Simulation summary

| formula | space group | case | experiment | theory | result |
|---|---|---|---|---|---|
| tetragonal CdSe₄Zn₃ | #115 | ε_biax = -1.5% in the (110) plane | CdSe4Zn3 (alloy, F-43m): band gap 2.46 eV (film, 15 K, photoluminescence) | r2SCAN | calculated E_g (direct) 1.538 eV |
| tetragonal KSbSr | #129 | using the KCaSb cell parameters | - | HSE06 | calculated E_g (direct) 2.063 eV; median optical transition energy E_med 4.185 eV |